{"formula": "Hf2Ti10Mo4N15", "sg": "No. 139", "xc": "DFT (r2SCAN)", "bulk elastic modulus [GPa]": 301}
{"formula": "CsLi2Au4", "sg": "P4/mmm", "xc": "DFT (PBEsol)", "net magnetization [μB per atom]": 0.00}
{"formula": "Mg4MnTaN6", "sg": "No. 12", "xc": "DFT (r2SCAN)", "net magnetization [μB per atom]": 0.17}
{"formula": "Ta2SiB2", "sg": "No. 59", "xc": "DFT (r2SCAN)", "formation enthalpy [eV/atom]": -0.69}
{"formula": "Ti2Ge3As", "sg": "No. 38", "case": "(100) slab", "xc": "DFT (r2SCAN)", "work function φ [eV]": 4.45}
{"formula": "Ni3V2O8", "sg": "No. 14", "xc": "r2SCAN+U", "shear elastic modulus [GPa]": 51, "Young's modulus of elasticity [GPa]": 129}
{"formula": "Cu2Hg2Be3SiTe8", "sg": "No. 5", "xc": "hybrid DFT (HSE06)", "calculated bandgap [eV]": 0.66}
{"formula": "orthorhombic MoGe2", "xc": "DFT (r2SCAN)", "shear elastic modulus [GPa]": 125, "Young's modulus of elasticity [GPa]": 301}
{"formula": "NaPrTe2", "sg": "No. 166", "xc": "r2SCAN+rVV10", "cell volume per atom [Å^3/atom]": 33.3, "measured": "NaPrTe2 (Fd-3m): volume = 33.19 Å³/atom (diffraction)"}
{"formula": "ScRhV2O8", "sg": "No. 58", "xc": "r2SCAN+U", "bulk elastic modulus [GPa]": 99}
{"formula": "Sc4TaC4I", "sg": "No. 194", "xc": "DFT (r2SCAN)", "net magnetization [μB per atom]": 0.00}
{"formula": "La4Bi3Te", "sg": "No. 139", "case": "(001) slab", "xc": "RPBE", "remark": "on the La2BiTe side of (001), next to Bi and La", "RPBE activation energy for N2 dissociation from the gas phase [eV]": 2.37}
{"formula": "W2AlC", "sg": "No. 187", "xc": "DFT (r2SCAN)", "net magnetization [μB per atom]": 0.00}
{"formula": "TiCo5", "sg": "No. 123", "case": "(113) slab", "xc": "DFT (r2SCAN)", "surface energy γ [J m-2]": 2.41}
{"formula": "NiZnAl2", "sg": "No. 225", "case": "(111) slab, spin-paired calculation", "xc": "DFT (r2SCAN)", "remark": "perhaps lowered by a distortion", "surface energy γ [J m-2]": 0.68}
{"formula": "Ta35WN18", "sg": "No. 8", "case": "(111) slab", "xc": "DFT (r2SCAN)", "surface energy γ [J m-2]": 2.74}
{"formula": "MnTi2O6", "sg": "No. 60", "xc": "r2SCAN+U", "cell volume per atom [Å^3/atom]": 9.9}
{"formula": "La5O5(O2)3", "sg": "No. 8", "xc": "DFT (r2SCAN)", "cell volume per atom [Å^3/atom]": 15.8}
{"formula": "Pd3Cu2Au4Sn", "sg": "No. 166", "xc": "r2SCAN+rVV10", "net magnetization [μB per atom]": 0.00}
{"formula": "Nb16Sn5C12", "sg": "No. 187", "case": "(0001) slab", "xc": "r2SCAN+rVV10", "work function φ [eV]": 5.05}
{"formula": "LiVO3", "sg": "R-3", "xc": "r2SCAN+U", "formation enthalpy [eV/atom]": -2.41}
{"formula": "Ba12Zn11PdZr2S28", "sg": "No. 42", "case": "(131) slab", "xc": "DFT (r2SCAN)", "remark": "perhaps lowered by a distortion", "surface energy γ [J m-2]": 0.56}
{"formula": "Ba2Ni2SnP", "sg": "Cmc21", "xc": "DFT (r2SCAN)", "shear elastic modulus [GPa]": 23, "Young's modulus of elasticity [GPa]": 61}
{"formula": "Zr4O6(OH)4·H2O", "sg": "No. 9", "xc": "DFT (r2SCAN)", "high-frequency dielectric constant ε∞ (r2SCAN)": 3.76}